DFT results

With PBEsol, we obtain for α-Zr a lowest optical phonon at the zone centre (negative if imaginary) of 67.77 cm⁻¹, a resistivity from phonons at 300 K (in the basal plane) of 53.67 μΩ cm, a resistivity from phonons at 300 K (along c) of 43.98 μΩ cm, an electron-phonon coupling constant λ of 0.726 and an electrons' mean free path at 300 K of 3.076 nm. When Zr (P63/mmc) is measured, the resistivity is 40 μΩ cm (α hcp), the resistivity is 40 μΩ cm (hexagonal, 273 K) and the electron–phonon coupling constant is 0.41 (hcp, by McMillan's formula, Coulomb pseudopotential taken as 0.13). Calculations on AgPt (space group P-3m1, trigonal) with LDA (remark: doubtful) yield a density of states within about 0.2 eV of the Fermi level of 0.628 states/eV per atom and a mean Fermi velocity of 5.764 10⁵ m/s. With PBEsol, we obtain for NiAg (space group I4₁/amd, tetragonal) a calculated band gap of 0.00 eV. Calculations on zinc-blende GaAs (sheared by +1.5% between the [110] and [001] axes) with PBEsol (remark: without LO-TO splitting) yield a highest zone-center phonon frequency of 270 cm-1. Experimentally, unstrained GaAs (F-43m) has a highest zone-centre phonon of 268.2 cm⁻¹ (far-infrared ellipsometry). Calculations on YGaN₂ (space group P3m1, trigonal) with r2SCAN (remark: doubtful) yield a hole mass (harmonic mean over directions) of 1.678 m_e. Calculations on wurtzite InN (space group P63mc) (+1% uniaxial strain along [0001], other dimensions held) with GFN1-xTB (tight binding) yield an energy relative to the unstrained cell of 0.706 meV/atom and a uniaxial stress, positive in tension of 1.280 GPa. With HSE06@PBE, we obtain for AlH₃ (space group R-3c, rhombohedral) (under an applied pressure of 1.5 GPa) a calculated smallest direct gap of 3.999 eV. In experiments on AlH3 (R-3c) at ambient pressure, the optical gap is 3.72 eV (powder, UV-vis diffuse reflectance absorption edge). Calculations on body-centered cubic Mo (under an applied pressure of 15 GPa) with PBE yield a volume of 15.0 Å³/atom. Measurements on Mo (Im-3m) at ambient pressure find a volume of 15.57 Å³/atom (diffraction).